With r²SCAN, we obtain for CoPdGe (Pnma, #62) a V/N of 13 A^3/atom. Calculations on Ni2MoO5 (P1, #1) with r2SCAN+U (remark: the magnetic order is undecided) yield a net magnetic moment μ of 0.2 Bohr magnetons per atom. With r²SCAN, we obtain for Mg2WFe (Cmcm, #63) a formation energy per atom of 0.3 eV per atom. Calculations on a (11-20) slab of hexagonal cadmium telluride (P63mc, #186) with r²SCAN yield an ionization potential (IP) of 5.6 eV. Experimentally, CdTe (F-43m) has an ionisation energy of 5.78 eV. With HSE06, we obtain for BaPoO3 (Imma, #74) a calculated lowest direct bandgap of 0.34 eV. With DFT (r2SCAN), we obtain for Ba2CrMn2P2O2 (I4/mmm) (start: r²SCAN) a band gap of the r2SCAN starting point for G0W0 of 0.85 eV. With r²SCAN, we obtain for BaCrRuH6 (Cc, #9) a V/N of 11 A^3/atom. With r²SCAN, we obtain for U2TiC2 (P2/c, #13) a calculated E_gap of 0.0 eV. With r²SCAN, we obtain for calcium magnesium oxide (CaMgO2) (P21/c, #14) a net magnetic moment μ of 0.0 Bohr magnetons per atom. Calculations on a (110) slab of LiGaGeSiN4 (I-4, #82) with r²SCAN (remark: may be polar) yield a specific surface energy of 2.5 J/m². Calculations on a (11-2) slab of Cs5Ge2TeS6 (C2/m, #12) with r²SCAN yield a specific surface energy of 0.1 J/m². Calculations on Cr3Mo3N5 (Cm, #8) with r²SCAN yield a largest site-resolved magnetic moment of 2.31 μ_B, a μ_0M of 0.00 T, a Fermi-level spin polarization magnitude of 0.00 % and a ferromagnetic stabilization energy relative to the lowest competing magnetic order of -187.3 meV per magnetic atom. Calculations on the (10-10) surface of Tb6CrTe2 (P-62m) with r²SCAN yield a specific surface energy of 0.7 J/m². With r²SCAN, we obtain for Ti2TcAl (Fm-3m, #225) a G of 71.4 GPa and a Young's modulus of 188 GPa. With r²SCAN, we obtain for a (001) slab of BaLu2S4 (Pnma, #62) a specific surface energy of 0.7 J/m². Calculations on a (20-21) slab of LaHg2 (P63/mmc, #194) with r²SCAN yield a specific surface energy of 0.8 J/m². Calculations on spherocobaltite (cobalt carbonate) with r²SCAN yield a max. AM spin splitting of 0.13 eV and a stabilization energy of the best altermagnetic state over the best non-altermagnetic state of 4.5 meV per magnetic atom. With r2SCAN+U, we obtain for GeVO(PO4) (P-1) a calculated E_gap of 1.5 eV. Calculations on ScGaSb2 (P3m1, #156) with r2SCAN+rVV10 yield a V/N of 27 A^3/atom. With r²SCAN, we obtain for Ga5RuO4 (P-1, #2) a calculated lowest direct bandgap of 0.23 eV. Calculations on AgPtAuO2 (P2/m, #10) with r²SCAN yield a decomposition energy (negative if stable) of 46 meV per atom. With r²SCAN, we obtain for Y3N (P3m1, #156) (remark: the magnetic order is undecided) a largest site-resolved magnetic moment of 0.43 μ_B, a μ_0M of 0.16 T, a Fermi-level spin polarization magnitude of 15 % and a ferromagnetic stabilization energy relative to the lowest competing magnetic order of 0.0 meV per magnetic atom. Calculations on HfTiMn2 (Fm-3m) with r²SCAN yield a net magnetic moment μ of 0.9 Bohr magnetons per atom. With r2SCAN+rVV10, we obtain for basic lead chromate (Pb2CrO5) (C2/m, #12) a V/N of 16 A^3/atom. As measured, it has a volume of 16.27 Å³/atom (293 K, diffraction). With r²SCAN, we obtain for WCuSi (Ibam, #72) a D_calc of 11.48 g cm⁻³, a decomposition energy (negative if stable) of 79 meV per atom, an energy of cohesion of 5.59 eV per atom and a N(E_F) of 0.27 per eV per atom. With r²SCAN, we obtain for Pd7RhSe8 (P-4, #81) a B_0 of 104 GPa. Calculations on SrScO (Cmcm, #63) with PBEsol yield a V/N of 25 A^3/atom. With r²SCAN, we obtain for Nb2Mn4Ga3C3 (Cmcm, #63) a D_calc of 7.26 g cm⁻³, a decomposition energy (negative if stable) of 51 meV per atom, an energy of cohesion of 5.06 eV per atom and a N(E_F) of 0.31 per eV per atom. With r2SCAN+DMFT at 600 K with a fixed double counting, paramagnetic, we obtain for W3MnCo4B4 (Pm, #6) (double counting: fixed, bands: r2scan, kelvin: 600) a gap in the paramagnetic DMFT spectral function of 0.0 eV, a local magnetic moment at long times in dynamical mean-field theory of 1.24 μ_B and a DMFT instantaneous local magnetic moment of 2.27 μ_B. Calculations on BaNi2HfO6 (Cm, #8) with r2SCAN+U yield a V/N of 12 A^3/atom. Calculations on Tl3PbNi4O14 (R-3m, #166) with r2SCAN+DMFT at 600 K yield a magnetic-ion contribution to the states at the poorer edge of the DMFT gap (0 if there is no gap or a wide band sets it) of 2 %. With r2SCAN+rVV10, we obtain for a (110) slab of CsRb2AuPb2Sn2 (Pmmn, #59) (alternative termination) (remark: may be polar) a specific surface energy of 0.3 J/m².